With r²SCAN, we obtain for LaScMg2Ag4 (space group R-3m) (remark: metallic, and in good metals electrons carry most of the heat) a ratio of bulk modulus to shear modulus of 3.30, a longitudinal acoustic velocity of 3.75 km/s, a shear-wave speed c$_s$ of 1.74 km/s, a mean sound velocity v$_m$ of 1.96 km/s, a Debye temp. of 210 K and a theoretical minimum κ$_L$ of 0.52 W/(m·K).
With r²SCAN, we obtain for gadolinium oxyselenide (space group P-3m1) a ratio of bulk modulus to shear modulus of 1.80, a longitudinal acoustic velocity of 5.01 km/s, a shear-wave speed c$_s$ of 2.83 km/s, a mean sound velocity v$_m$ of 3.15 km/s, a Debye temp. of 357 K and a theoretical minimum κ$_L$ of 0.86 W/(m·K).
With r²SCAN, we obtain for SrFePdP (strontium iron palladium phosphide) (space group P4/nmm) a ρ × λ (worst axis) of 95.4 ×10⁻¹⁶ Ω m².
With r²SCAN, we obtain for Sc5MnRh6 (space group Immm) an E$_{form}$ of -1.0 eV atom⁻¹.
With r²SCAN, we obtain for the 99Ru Mössbauer spectrum of Y6RuSe5 (space group C2/m) an isomer shift (IS) at the Ru site relative to Ru metal of 0.51 mm/s, an electric quadrupole interaction parameter eQV_zz for ruthenium of -0.50 mm/s, an EFG V$_{zz}$ (Ru) of -6.41 ×10²¹ V/m² and a (V$_{xx}$ − V$_{yy}$)/V$_{zz}$ at the Ru site of 0.28.
Calculations on the Co-Ni compound Co$_5$Ni$_3$ (space group I-4m2) with r²SCAN (remark: metallic, and in good metals electrons carry most of the heat) yield a ratio of bulk modulus to shear modulus of 2.15, a longitudinal acoustic velocity of 6.24 km/s, a shear-wave speed c$_s$ of 3.35 km/s, a mean sound velocity v$_m$ of 3.74 km/s, a Debye temp. of 506 K and a theoretical minimum κ$_L$ of 1.5 W/(m·K).
Calculations on copper monoselenide (space group F-43m) with r²SCAN yield an average volume per atom of 20 Å³/atom. Measurements on CuSe (P63/mmc) find a volume of 19.31 Å³/atom (diffraction).
With r2SCAN + SOC, we obtain for LiTl$_3$Te$_2$S$_6$ (space group C2/m) a spin splitting of the valence band of 0.00 meV, a valence-band spin-splitting constant of 0.00 eV Å, a spin-orbit-induced spin splitting in the conduction band of 0.00 meV and a k-linear conduction-band spin-splitting coefficient of 0.00 eV Å.
With r²SCAN, we obtain for CaGa4S7 (space group Pmn21) a c-axis hole mass m$_h$,c of 0.69 m_0, an a-axis hole effective mass of 8.1 m_0 and a hole mass along the b-axis of 25 m_0.
With r²SCAN, we obtain for SrPt3Al9 (space group R32) an average interband dielectric loss factor ε″ over the 800–2500 nm band of 22.
With r2SCAN+rVV10, we obtain for Cs4H2BrF (space group Imma) a F 2p orbital occupancy per atom of 5.8 and an occupied F 2p band center relative to the valence band maximum of -2.90 eV.
With r2SCAN+rVV10, we obtain for PuTe$_3$ (plutonium telluride) (space group Cmcm) a Pu 6d orbital occupancy per atom of 2.4, a Pu 5f orbital occupancy per atom of 5.3, an occupied Pu 5f band center relative to the Fermi level of -1.21 eV, a Te 5s orbital occupancy per atom of 1.7, an occupied Te 5s band center relative to the Fermi level of -11.20 eV and a Te 5p orbital occupancy per atom of 4.1.
Calculations on CaAgSb (calcium silver antimonide) (space group Pnma) with r²SCAN yield a mean Bader charge on calcium atoms of 1.41 e, a mean Bader charge on silver atoms of -0.25 e and a mean Bader charge on antimony atoms of -1.16 e.
Calculations on the Ta-Pt-Ga compound Ta$_6$PtGa (space group Pm-3) with r²SCAN yield a Ta 5d orbital occupancy per atom of 4.0, an occupied Ta 5d band center relative to the Fermi level of -2.39 eV, a Pt 5d orbital occupancy per atom of 8.6, an occupied Pt 5d band center relative to the Fermi level of -4.72 eV, a Ga 4s orbital occupancy per atom of 1.1 and an occupied Ga 4s band center relative to the Fermi level of -7.59 eV.
With r²SCAN, we obtain for Mg6CdZnO8 (space group P4/mmm) an electron effective mass m* of 0.30 m_0.
Calculations on Y6Ir2AuTe3 (space group No. 12) with r2SCAN+rVV10 yield an optical dielectric constant (real part, 633 nm) of 3.3 and an absorptive part ε$_2$ of the complex permittivity for 633 nm light of 4.8.